Simulation summary

GaMnB (Cmmm), (110) facet, t_film = 11.1 Å by GGA-PBEsol => calculated band gap E_g 0.0 eV
In₂Te₃ (C2/m), nanosheet, 2L by r2SCAN+D3(BJ)-ATM => calculated band gap E_g 1.0 eV [measured: bulk In2Te3 (α, F-43m): band gap 1.2 eV (0 K)]
InGaAlP3 (Cmc21) by HSE06 hybrid DFT => calculated band gap E_g 2.2 eV
Fe₉Zr₂Hf (R3̄m) by r2SCAN meta-GGA => calculated band gap E_g 0.0 eV
Cd₂Mg₂Te₃Se (C2) by r2SCAN meta-GGA => calculated band gap E_g 2.0 eV
Sn₂Ni₃Sb (Cmcm), (110) facet, t_film = 17.7 Å by HSE06 hybrid DFT => calculated band gap E_g 0.0 eV
AlB5N6 (C2), (100) surface, 11.9 Å film by HISS => calculated band gap E_g 4.3 eV
MgPbBr4 (P2/m), sheet, 2 layers by r2SCAN+rVV10 => calculated band gap E_g 3.4 eV
TiGeTe₄ (Cmc2₁), nanosheet, 2L by HISS+SOC => calculated band gap E_g 0.9 eV
ordered Zr₀.₅Ti₀.₅Se₂ (P2/m) by r2SCAN+D3(BJ) (remark: doubtful: the gap is so narrow that the bands may be crossed or inverted) => calculated band gap E_g 0.0 eV
W₂VGeSi₅ (Fmm2), (010) facet, t_film = 6.8 Å by r2SCAN+rVV10 => calculated band gap E_g 0.0 eV
YB₂C₂ (I4/mcm), (101) facet, t_film = 8.5 Å by HSE06 hybrid DFT => calculated band gap E_g 0.0 eV [measured: bulk YB2C2 (P4/mbm): band gap 0 eV (a metal, no gap)]
Zr2Co2Al (P4/mbm), (100) surface, 6.9 Å film by HSE06 hybrid DFT => calculated band gap E_g 0.0 eV
beta-CuI (P3̄m1), nanosheet, 2L by v2-sregTM => calculated band gap E_g 2.1 eV [measured: bulk CuI (zincblende, F-43m): band gap 3.1 eV]
AlPS₄ (C2/m), nanosheet, 2L by DFT-LDA => calculated band gap E_g 2.1 eV
BiPtSb (P2₁3), (001) facet, t_film = 9.9 Å by HSE06 hybrid DFT => calculated band gap E_g 0.0 eV
CuLaCaTe₃ (P2₁/m), (010) facet, t_film = 6.4 Å by DFT-LDA => calculated band gap E_g 0.3 eV
InZnMg, (112̄0)-cut slab, thickness ≈ 9 Å, Tl substituted for the outermost In by HSE12+SOC => calculated band gap E_g 0.0 eV
LiNaTe (Pnma), (010) facet, t_film = 6.8 Å by HSE06 hybrid DFT => calculated band gap E_g 2.8 eV
AuPd₂Ca₃, (110)-cut slab, with a thickness of about 7 Å by HSE06 hybrid DFT => calculated band gap E_g 0.0 eV
ordered Ag₃In₀.₅Al₀.₅ (R3̄), (112̄0) facet, t_film = 7.6 Å by HSEsol => calculated band gap E_g 0.0 eV
Cu₂PrGe₂ (I4/mmm) by GGA-PBEsol => calculated band gap E_g 0.0 eV
Zr2MoAu (P4/mmm), (110) surface, 9.6 Å film by HSE06 hybrid DFT => calculated band gap E_g 0.0 eV
ZrPd6Au2 (C2/m), (100) surface, 16.8 Å film by HSE06 hybrid DFT => calculated band gap E_g 0.0 eV